lead manganese tungstate (C2/m) by PBEsol -> volume 12.9 Å³/atom
Bi2STe2 (P2/m) by r2SCAN+D3(BJ) -> volume 32.1 Å³/atom; vs lab value: Bi2STe2 (R-3m): volume 32.29 Å³/atom (diffraction)
CsCl-type NpAs (Pm-3m) by PET-OMat-S (machine-learned potential) -> volume 21.5 Å³/atom; vs lab value: NpAs (Fm-3m): volume 24.67 Å³/atom (diffraction)
MnRb<sub>2</sub>H<sub>4</sub> (I4/mmm) by BEEF-vdW (remark: not the ground state; doubtful: it relaxed to a cell whose proportions differ from the given one's by over 8%) -> volume 18.2 Å³/atom
titanium(IV) carbide (P6<sub>3</sub>/mmc) by PET-MAD-S 1.6 (machine-learned potential) -> volume 10.8 Å³/atom; vs lab value: TiC (Fm-3m): volume 10.13 Å³/atom (diffraction)
AlFe<sub>2</sub>B<sub>2</sub> MAB phase, +0.8% biaxial strain in the (001) plane by CHGNet 0.3.0 (machine-learned potential) -> volume 9.2 Å³/atom; vs lab value: unstrained AlFe2B2 (Cmmm): volume 9.28 Å³/atom (diffraction)
Sn<sub>2</sub>PbSr<sub>3</sub>O<sub>9</sub> (P-3m1) by SCAN -> volume 14.0 Å³/atom
GaMn<sub>2</sub>WB<sub>4</sub> (Pmmm) by PET-OMat-S (machine-learned potential) -> volume 9.3 Å³/atom
Ag<sub>3</sub>P<sub>11</sub> (Cm), at 4.5 GPa by HSE06 -> volume 19.2 Å³/atom; vs lab value: Ag3P11 (Cm) at ambient pressure: volume 20.31 Å³/atom (diffraction)
RuCrTa<sub>2</sub> (P4/mmm) by optB86b-vdW -> volume 15.1 Å³/atom
Ag<sub>2</sub>YbLiP<sub>2</sub> (P-3m1) by BEEF-vdW -> volume 17.6 Å³/atom
Pd<sub>4</sub>Zr<sub>3</sub>As<sub>4</sub> (I-42m) by PBEsol -> volume 19.9 Å³/atom
barium nickel trioxide (P6<sub>3</sub>mc) by PBEsol -> volume 13.0 Å³/atom; vs lab value: volume 13.20 Å³/atom (diffraction)
C26H8Br2F14N2O4 (P-1), at 1 GPa by HSE06+D3 -> volume 10.9 Å³/atom; vs lab value: C26H8Br2F14N2O4 (P-1) at ambient pressure: volume 11.57 Å³/atom (100 K, diffraction)
AuPTe (Cm), +2.4% uniaxial strain along [010] by PBEsol -> volume 21.9 Å³/atom
BaCu2GeS4 (I222) by PET-OMAD-S (machine-learned potential) -> volume 21.9 Å³/atom; vs lab value: BaCu2GeS4 (P31): volume 21.65 Å³/atom (diffraction)